W2MoTe2SSe3, sheet | hybrid DFT (HSE06) (remark: doubtful) | electron affinity: 3.42 eV
CuAl3Sc4 in Im-3m | DFT (PBE) | bulk modulus: 79 GPa
Hf2Ti2C3N in R3m, neutral C-on-N antisite, 32-atom cell, from the pure elements | DFT (PBE) (remark: doubtful: it includes the strain energy of another functional's geometry) | formation energy: 1.94 eV
AlY2Sc3N6 in C2 | DFT (PBE) | bulk modulus: 161 GPa
Co2Pd, (001) film, about 12 Å thick ({110} on the underlying cubic axes), with Ni for the outermost Co | DFT (PBEsol) | density of states within about 0.2 eV of the Fermi level: 1.401 states/eV per atom | spin polarisation near the Fermi level: -76.63 % | largest spin moment on one atom: 1.774 μB
Sn3GeO8 in Immm, Ga_Sn (site 2 of 2), 1 in 6 | DFT-LDA (remark: doubtful) | net spin moment of the cell: 0.151 μB | largest spin moment on one atom: 0.023 μB
Au4Cr(110) slab in I4/m, 13.8 Å film | DFT (PBEsol) | work function: 5.03 eV
MoSTe in P-3m1, N_S, under -0.8% of biaxial strain in the (0001) plane (on the ordered crystal's own axes), 1 in 8 | PBE+D3(BJ) (remark: doubtful) | net spin moment of the cell: 0.108 μB | largest spin moment on one atom: 0.021 μB
C15 HfFe2 in Fd-3m | DFT-LDA | density of states within about 0.4 eV of the Fermi level: 1.037 states/eV per atom | spin polarisation near the Fermi level: -9.01 % | largest spin moment on one atom: 1.657 μB
Ga2TeSe in P3m1, 2D sheet, 2 layers | revPBE+D3(BJ) | electron affinity: 3.51 eV
PtS2 in P-3m1, 2D sheet, 1 layer | DFT-LDA | ionization energy: 6.55 eV
PtSTe in P3m1, neutral V_Pt, 27-atom cell, from the pure elements | DFT (r2SCAN) (remark: doubtful: it includes the strain energy of another functional's geometry) | formation energy: 1.96 eV
LiAuI4 in P21/c, sheet, 1 layer | PBEsol+D3 | electron affinity: 5.21 eV
ZnSn3O4 in Amm2 | PBE+D3(BJ) | bulk modulus: 35 GPa
AlSc3N4 in R-3m, Hg_Al, 1 in 4 | PET-OMat-S+D3(BJ) (machine-learned potential) | substitution energy: 6.92 eV
TaP in Fdd2 | DFT (r2SCAN) | volume: 15.7 Å³/atom
trigonal Se in P3221, P_Se, 1 in 27 | PBE+D3(BJ) (remark: doubtful: it relaxed to a cell whose proportions differ from the given one's by over 8%) | substitution energy: 0.50 eV
AlGaN2 in P3m1, Ge_Al (site 2 of 2), 1 in 8 | DFT (PBEsol) | calculated widest gap near the Fermi level: 2.280 eV | calculated gap between filled and empty levels: 0.000 eV
Mo2WTaSe8 in Pmm2, Sb_Se (next to 1 Mo and 2 W), 1 in 16 | PBE+D3(BJ) | lattice constant a: 3.329 Å | lattice constant b: 12.55 Å | lattice constant c: 5.774 Å | mean distance from the doped site to its 3 nearest neighbours: 2.753 Å | change in volume per atom: 0.054 %
TiZrO4(100) slab in I-4m2, 3.9 Å film | HSE03 | calculated smallest direct gap: 5.297 eV; vs expt.: bulk TiZrO4 (alloy, Pbcn): band gap = 3.65 eV (diffuse reflectance at room temperature)
AlIn2Sb3(11-20) slab in P3m1, 6.8 Å film | DFT (PBEsol) | mean distance to the nearest neighbour: 2.745 Å | distance between the film's outermost nuclei: 5.204 Å | shortest distance between two atoms: 2.648 Å
Pt2GeSi in Pmn21, Ga_Ge, 25% Ga | DFT-LDA | density of states within about 0.4 eV of the Fermi level: 0.245 states/eV per atom
AlCu2Ti(110) slab in P4mm, 10.3 Å film | PW91 (remark: doubtful: it includes the strain energy of another functional's geometry) | surface energy: 1.47 J/m2
LaOBiSeS, 2D sheet | HSEsol | calculated band gap: 1.26 eV